Calculated properties

We ran GW (G0W0@r2SCAN) on chalcopyrite ZnGeAs2 (start: r²SCAN) and found that its theoretical band gap Eg is 1.0 eV. Experimentally, it has a band gap of 1.15 eV.

We ran G0W0@r2SCAN (with r2SCAN's spin-orbit coupling added) on Na2AgSb in Cmcm and found that its smallest direct bandgap in single-shot GW (G₀W₀) with spin–orbit effects is 1.36 eV and its theoretical direct QP gap minus fundamental QP gap (G_0W_0, SOC included) is 0.09 eV.

We ran harmonic phonons in HSE06 (as a correction to r2SCAN's) on tetragonal LiLuO2 in I4_1/amd, tetragonal (element: Li) and found that its per-axis RMS thermal displacement of Li atoms at 0 K from HSE06 is 0.105 Å and its per-axis RMS thermal displacement of Li atoms at 298 K from HSE06 is 0.173 Å.

We ran r²SCAN on SmMgCuAs2 in P3m1 and found that its ρ is 6.09 g/cm³ and its E_compound − E_competing phases is 13 meV/atom.